Calculated properties

Mg2Ni3GaO8 (R3m) (pH: 14) was studied in a Pourbaix diagram (r²SCAN, with tabulated energies of ions and oxides), where its aqueous decomposition free energy ΔG_pbx at 1.6 V and pH 14 equals 0.09 eV per atom, its atomic fraction lost to dissolution or gas evolution at pH 14 and 1.6 V (excluding O and H) equals 17 % and its volume of oxygen-bearing solid decomposition products relative to the original volume at 1.6 V and pH 14 equals 1.3.